Sr2CrMoO6 (I4/m), double counting: following, kelvin: 600 by PBEsol+DMFT at 600 K, paramagnetic → gap of the paramagnet by DMFT 0.0 eV, paramagnet's largest lasting local moment along one axis by DMFT 2.7 μB, largest instantaneous local moment along one axis by DMFT 2.94 μB
BaP2N4 (Ima2) by r²SCAN → bulk modulus 134 GPa
RbCuF4 (P4/mbm, No. 127) by r²SCAN → largest atomic moment 1.10 μB, magnetisation 0.00 T, lead of parallel spins over the best other order -219 meV per magnetic atom
(S2N2)(SF2)2 (P-1) by r²SCAN+D4 → magnetic moment 0.00 μB/atom
Lu5Ir3 (P63/mcm, No. 193) by r²SCAN → volume 21.6 Å³/atom
ScAl3C3 (R3m) by r²SCAN+rVV10 → volume 11.6 Å³/atom [expt.: ScAl3C3 (P63/mmc): volume 11.68 Å³/atom (diffraction)]
BaTi2SnO6 (I4mm, No. 107) by r²SCAN → magnetic moment 0.00 μB/atom
CrBeB (Pnma, No. 62), without spin polarization by r²SCAN → density 5.04 g/cm³, cohesive energy 4.79 eV/atom, states at Fermi level 0.48 per eV per atom
NaGeIO6 (P312) by r²SCAN → magnetic moment 0.00 μB/atom
Li4Co3O7 (Cm, No. 8) by r²SCAN+U → calculated band gap 0.75 eV
PbO2 (I4/mmm, No. 139) by GGA-PBE → volume 16.0 Å³/atom [expt.: PbO2 (P42/mnm): volume 13.88 Å³/atom (diffraction)]
K3NaS2 (Ibam), pair: K Na by a learned potential → cost of the cheapest exchange of two atoms by a learned potential 0.04 eV, height of the lowest other order in a small cell by a learned potential -4 meV per atom
MnAg11O2 (P2/m, No. 10) by r²SCAN → density 9.52 g/cm³, energy above competing phases 22 meV/atom, cohesive energy 3.30 eV/atom, states at Fermi level 0.22 per eV per atom
Ti5Te6 (C2/m, No. 12) by r²SCAN+D4 → formation energy -0.80 eV/atom
SrSnN2 (R-3m, No. 166) by HSE → calculated band gap 2.29 eV
LaF3 (I4/mmm) by r²SCAN → density 6.59 g/cm³, energy above competing phases 143 meV/atom, cohesive energy 6.01 eV/atom [expt.: LaF3 (P-3c1): density 5.9 g/cm³ (293 K), cohesive energy 6.13 eV per atom (heats of formation)]
Li2VO2 (P-3m1, No. 164) by r²SCAN+rVV10 → formation energy -2.10 eV/atom
LiB2H6 (P2, No. 3) by GGA-PBE → volume 9.5 Å³/atom
YNiPt2 (R-3m, No. 166) by r²SCAN → magnetic moment 0.14 μB/atom
Hg2CdZnTe4 (I-42m, No. 121) by r²SCAN with spin-orbit coupling → overall share of the conduction edge's spins on one axis in r2SCAN 50 %, valley splitting of the valence edge in r2SCAN 0.000 meV
NiScF6 (C2, No. 5) by r²SCAN+U → calculated least direct gap 1.21 eV
TiTcSi (P-62m) by the RPA on formation and cohesion (on PBEsol's orbitals) → cohesive energy by the RPA 6.00 eV per atom
CsYCd2Se4 (P3m1, No. 156) by r²SCAN → formation energy -1.38 eV/atom
CoCrO(AsO4) (C2/c, No. 15) by r²SCAN+U → volume 11.6 Å³/atom